Simulation summary

Rb2Zn3Se4O12 [P21/c] by LDA → average volume per atom 16.1 Å^3/atom; vs expt.: volume 17.32 Å³/atom (293 K, diffraction)
CsLu7S11 [Cmce] by r2SCAN+D3 → calculated minimum direct band gap 2.28 eV
stibnite antimony trisulfide [Pnma] by r2SCAN0 → a-axis lattice constant 11.827 angstrom, lattice constant b 3.809 angstrom, cell length c 11.542 angstrom; vs expt.: a = 11.311, b = 3.839, c = 11.223 Å (diffraction, on the paper's own axes)
Heusler FeCo2Si by MS2 → magnetic moment per atom 1.48 μ_B/atom; vs expt.: saturation moment per atom 1.5 μB (L2_1 Heusler)
rhombohedral boron carbide by PBEsol, at 300 K with vibrations, on the crystal relaxed again in that → average volume per atom 7.4 Å^3/atom
L12 Cu3Pt by revTPSS → average volume per atom 12.3 Å^3/atom
AlB2-type TaB2 [P6/mmm] by RPBE → average volume per atom 9.3 Å^3/atom; vs expt.: volume 8.98 Å³/atom (diffraction)
ferroelectric LiNbO3 [R3c] by HSE06 → a-axis lattice constant 5.133 angstrom, cell length c 13.843 angstrom; vs expt.: a = 5.148, c = 13.863 Å (hexagonal axes)
CoP [Pnma] by MS2 → polycrystalline shear modulus G 117 GPa, isotropic modulus of elasticity E 291 GPa, polycrystalline Poisson's ratio ν 0.245, c11 360 GPa, c12 122 GPa, c13 104 GPa
orthorhombic germanium monosulfide [Pnma] by optB88-vdW → a-axis lattice constant 10.707 angstrom, lattice constant b 3.686 angstrom, cell length c 4.394 angstrom; vs expt.: a = 10.481, b = 3.646, c = 4.299 Å (diffraction, on the paper's own axes)
Na2Ti2As2O [I4/mmm] by HSE06 → average volume per atom 17.9 Å^3/atom
Co3V [P63/mmc] by vdW-DF3-opt2 → average volume per atom 10.6 Å^3/atom; vs expt.: Co3V (P6/mmm): volume 11.21 Å³/atom (diffraction)
Ga3Nd3Ge2O10S3 [P-62c] by PBE → a-axis lattice constant 10.174 angstrom, cell length c 7.414 angstrom; vs expt.: a = 10.016, c = 7.337 Å (hexagonal, single crystal)
marcasite ruthenium diphosphide by OFR2 → average volume per atom 14.5 Å^3/atom; vs expt.: volume 14.42 Å³/atom (diffraction)
CsCl-type RhHf by MS2 → magnetic moment per atom 0.00 μ_B/atom
CdI2-type zirconium diselenide, structure relaxed with r2SCAN+rVV10 by G0W0 from r2SCAN → calculated band gap 1.21 eV; vs expt.: band gap 1.18 eV
MnB4 [P21/c] by r2SCAN → ΔEf -0.23 eV/atom
Fe2Ge3 [P-4c2] by PBE → spin moment per Fe atom 0.00 μB
Hg3Tl2S4 [C2/c] by r2SCAN → ΔEf -0.31 eV/atom
CaWO4 [I41/a] by PBEsol → optical dielectric constant 3.93; vs expt.: electronic permittivity 3.5 (single crystal, along c)
CdCl2-type NiCl2 [R-3m] by HSEsol → ΔEf -1.25 eV/atom; vs expt.: formation enthalpy -305.3 kJ/mol (298 K)
NdVO4 (neodymium vanadate) [I41/amd] by PBE0 → a-axis lattice constant 7.357 angstrom, cell length c 6.416 angstrom; vs expt.: a = 7.329, c = 6.436 Å (zircon)
B1 lanthanum monosulfide by PBE0 → polycrystalline shear modulus G 42.1 GPa, isotropic modulus of elasticity E 109 GPa, polycrystalline Poisson's ratio ν 0.293, c11 204 GPa, c12 29.6 GPa, c13 29.6 GPa
Ag2MoO4 [Fd-3m], on the r2SCAN structure by r2SCAN0 → calculated minimum direct band gap 4.65 eV; vs expt.: optical gap 3.38 eV (the highest of five samples, the lowest being 3.30 eV, at an unstated temperature, by diffuse reflectance, on a powder)
In3Lu5 [P63/mcm] by vdW-DF-cx → a-axis lattice constant 8.758 angstrom, cell length c 6.262 angstrom
cubic strontium fluoride by r2SCAN → polycrystalline shear modulus G 35.6 GPa, isotropic modulus of elasticity E 92.0 GPa, polycrystalline Poisson's ratio ν 0.294, c11 128 GPa, c12 47.9 GPa, c13 47.9 GPa; vs expt.: shear modulus 34.95 GPa (fluorite, 298 K, Hill average of single-crystal constants, ultrasonic pulse), Young's modulus 90 GPa, Poisson's ratio 0.287 (300 K, Hill average of single-crystal elastic constants), C11 125 GPa (single crystal, 298 K, adiabatic), C12 44.6 GPa (at room temperature, on a single crystal)
perovskite samarium chromite by PBEsol (remark: 4f levels left out) → calculated minimum direct band gap 1.37 eV
Cs2CuNbSe4 [Fddd] by optB88-vdW → ΔEf -1.05 eV/atom
ilmenite-type nickel titanate by B3LYP → ΔEf -2.61 eV/atom; vs expt.: formation enthalpy -1202.4 kJ/mol (298 K)
orthorhombic calcium metagermanate perovskite by LDA → bulk modulus 203 GPa; vs expt.: bulk modulus 198 GPa (perovskite, isotropic aggregate)
InRbS2 [C2/c], structure relaxed with r2SCAN+rVV10 by DD-RSH-CAM with spin-orbit coupling → calculated band gap 4.25 eV
corundum-type Nb2Mg4O9 by HSE06 → average volume per atom 10.7 Å^3/atom; vs expt.: volume 10.79 Å³/atom (diffraction)